DFT results

Compound	Symmetry	System	Theory	Remark	Result	lab value
Al$_{5}$GaP$_{3}$As$_{3}$	Cm, #8	-	PET-MAD-S 1.6 (machine-learned potential)	-	formation enthalpy -0.63 eV per atom	-
Ge$_{2}$ScGaTe$_{5}$	P3m1, #156	-	DFT (LDA)	-	formation enthalpy -0.42 eV per atom	-
ScCd3	P63/mmc	-	DFT-PBE	-	cell volume per atom 21.8 A^3/atom	volume 21.05 Å³/atom (diffraction)
(110) Li$_{4}$BaN$_{2}$ surface	I4$_{1}$/amd, #141	film 6.8 angstroms in thickness	DFT-PBEsol	doubtful: it includes the strain energy of another functional's geometry	γ$_{surf}$ 1.21 J/m²	-
Ga3BP4	P-43m	-	DFT-PBEsol	-	formation enthalpy -0.28 eV per atom	-
Hf$_{2}$CN	P4/mmm, #123	neutral nitrogen-site vacancy, 32-atom supercell, elemental reference states	DFT-PBEsol	doubtful: it includes the strain energy of another functional's geometry	formation energy 4.40 eV	-
Pd	-	-	DFT (LDA)	-	electronic DOS in a window of about ±0.2 eV centered on the Fermi energy 2.134 states/eV per atom; average electron speed at the Fermi level 2.953 10⁵ m/s	-
(11-20) wurtzite CdS surface	P6$_{3}$mc, #186	film 8.3 angstroms in thickness	LAK	doubtful: it includes the strain energy of another functional's geometry	γ$_{surf}$ 0.49 J/m²	-
(11-20) Ge$_{2}$SiC surface	R3m, #160	film 7.1 angstroms in thickness	PBE+D3(BJ)	doubtful: it includes the strain energy of another functional's geometry	γ$_{surf}$ 1.11 J/m²	-
TaB	-	(001)-oriented slab, thickness: approx. 8 Å	DFT-PBEsol	-	unit-cell parameter a 3.266 angstrom; unit-cell parameter b 8.654 angstrom; nearest-neighbor distance averaged over all atoms 2.068 angstrom; distance between the outermost atomic planes 6.130 angstrom	-
(001) KCl surface	-	film 12.4 angstroms in thickness	SevenNet-l3i5 (machine-learned potential)	-	γ$_{surf}$ 0.11 J/m²	surface energy 0.11 J/m² (single crystal, (001) face, 298 K, in air, cleavage)
Sn$_{2}$GeSiO$_{8}$	C2/m, #12	-	DFT-PBE	-	cell volume per atom 10.7 A^3/atom	-
(11-20) CoCu surface	P-6m2, #187	film 7.4 angstroms in thickness	DFT-PBEsol	-	electronic DOS in a window of about ±0.2 eV centered on the Fermi energy 1.132 states/eV per atom; spin polarization near the Fermi level -71.90 %; maximum site-projected spin moment 1.847 μ_B	-
(100) Cd$_{2}$SSe surface	Pmn2$_{1}$, #31	film 6.2 angstroms in thickness	HSE06@PBE	-	ionisation energy 6.50 eV	-
MgCaO$_{2}$	R-3m, #166	neutral oxygen-site vacancy, 28-atom supercell, elemental reference states	DFT-PBE	doubtful: it includes the strain energy of another functional's geometry	formation energy 6.71 eV	-
(010) GaB$_{2}$N$_{2}$As surface	Cm, #8	film 4.5 angstroms in thickness	PBE+D3(BJ)	doubtful: it includes the strain energy of another functional's geometry	γ$_{surf}$ 0.97 J/m²	-
Na2GeO3	Cmc21	Sb substituting for Ge, 1 in 6	DFT (LDA)	-	net magnetic moment of the simulation cell (spin only) 0.930 μ_B; maximum site-projected spin moment 0.216 μ_B	-
(11-20) CaSiGe surface	R3m, #160	film 5.8 angstroms in thickness	r²SCAN+D3(BJ)	-	electronic DOS in a window of about ±0.2 eV centered on the Fermi energy 0.759 states/eV per atom	-
(10-10) wurtzite MgTe surface	-	film 12.0 angstroms in thickness	DFT (LDA)	-	ionisation energy 6.10 eV	-
rocksalt CsCl	Fm-3m, #225	-	DFT-PBEsol	-	unit-cell parameter a 6.900 angstrom; volumetric mass density 3.404 g/cm³; nearest-neighbor distance averaged over all atoms 3.450 angstrom; avg. distance from Cs to its 6 NNs 3.450 angstrom	a = 7.02 Å (halite type, high-temperature phase), density 3.23 g/cm³ (halite type, high-temperature phase)
WMoS2Te2	P-6m2	neutral S vacancy, 24-atom cell	DFT (LDA)	-	net magnetic moment of the simulation cell (spin only) 0.001 μ_B; maximum site-projected spin moment 0.000 μ_B	-
(001) Ta$_{4}$InTe$_{4}$Se$_{4}$ surface	F-43m, #216	film 11.2 angstroms in thickness	DFT-PBEsol	doubtful: it includes the strain energy of another functional's geometry	γ$_{surf}$ 0.33 J/m²	-
Cd$_{3}$ZnS$_{3}$Se	P3m1, #156	neutral selenium on the sulfur site (site 2 of 3), 32-atom supercell, elemental reference states	DFT-PBE	-	formation energy 0.12 eV	-
GeSi$_{2}$N$_{4}$	R3m, #160	-	DFT-r2SCAN	-	unit-cell parameter a 5.573 angstrom; lattice constant c 13.72 angstrom	-
(110) VPtNi surface	Imm2, #44	film 4.3 angstroms in thickness	DFT-PBE	-	γ$_{surf}$ 1.87 J/m²	-
β1-NiZn	P4/mmm, #123	iron atom occupying a nickel lattice site, with 12.5% iron	DFT (LDA)	-	electronic DOS in a window of about ±0.4 eV centered on the Fermi energy 0.525 states/eV per atom; spin polarization near the Fermi level -32.32 %; net magnetic moment of the simulation cell (spin only) 1.948 μ_B; maximum site-projected spin moment 2.048 μ_B	-
GaS	R-3m, #166	atomically thin sheet, 2L	PBE0+D3(BJ)-ATM	-	computed min. direct gap 3.750 eV	GaS (3-layer polytype, R-3m): band gap 2.55 eV (film, room-temperature photoluminescence)
shandite Co$_{3}$Sn$_{2}$S$_{2}$	-	indium atom occupying a tin lattice site (8-fold site), 1/8 substitution	DFT-PBEsol	-	electronic DOS in a window of about ±0.4 eV centered on the Fermi energy 0.541 states/eV per atom; spin polarization near the Fermi level 12.11 %; net magnetic moment of the simulation cell (spin only) 2.773 μ_B; maximum site-projected spin moment 0.248 μ_B	-
beta-Li$_{3}$PO$_{4}$	-	-	PBE+U	-	electron band mass 0.61 m_0	-
(010) Cs$_{2}$Rb surface	Fmmm, #69	film 18.9 angstroms in thickness	DFT-PBEsol	-	computed energy gap 0.00 eV	-
(010) In$_{2}$Al$_{2}$PAs$_{3}$ surface	Cm, #8	film 4.1 angstroms in thickness	DFT-PBEsol	-	ionisation energy 5.45 eV	-
Ge₃SSeTe	#8	Se_Te⁰, 24-atom cell, from the pure elements	DFT-PBE	doubtful: it includes the strain energy of another functional's geometry	formation energy -0.58 eV	-